formula; symmetry; case; functional; remark; result; experiment
SnSi3C4; Amm2; +1.6% uniaxial strain along [100]; SevenNet-l3i5 (machine-learned potential); -; "strain energy 2.837 meV/atom; uniaxial stress (tension positive) 4.793 GPa"; -
GeHf2N4; Pm; -; DFT-PBE; -; calculated band gap 1.39 eV; -
tetragonal TiTaNbCo₉; P4mm, No. 99; (001) plane strained biaxially by +0.8%; DFT-PBE; -; near-Fermi-level density of states (DOS, window half-width ≈ 0.4 eV) 1.119 states/eV per atom; -
orthorhombic sodium metagermanate; Cmc2₁, No. 36; +2.25% equibiaxial strain in (001), other strain components zero; SevenNet-l3i5 (machine-learned potential); -; "strain energy 5.917 meV/atom; mean in-plane stress σ∥ (positive = tensile) 2.723 GPa"; -
orthorhombic calcium manganese oxide; -; AFM, alternating (001) planes; DFT-r2SCAN; -; "maximum atom-resolved spin moment 2.714 μB; E − EFM (FM-initialized reference) -30.95 meV per Mn atom"; CaMnO3 (Pnma): ordered moment = 2.6 μB (for Mn)
trigonal hafnium(IV) sulfide; P3̄m1, No. 164; constrained to the HfSe₂ lattice; PBE+D3(BJ); -; calculated band gap 1.30 eV; unstrained HfS2 (1T octahedral layered, P-3m1): band gap = 1.96 eV
hexagonal scandium(III) nitride; P6₃/mmc, No. 194; -; DFT (LDA); doubtful: the gap is so narrow that the bands may be inverted; directionally averaged hole effective mass (harmonic mean) 0.333 m₀; -
tetragonal TiFe₂Co₂Ni₇; P4̄m2, No. 115; -; DFT-PBEsol; -; "ρ 8.762 g/cc; mean nearest-neighbour (NN) spacing 2.458 angstrom; lattice parameter a 3.531 angstrom; lattice parameter c 10.46 angstrom; average nearest-neighbor distance at the 12-coordinate Ti site 2.513 angstrom"; -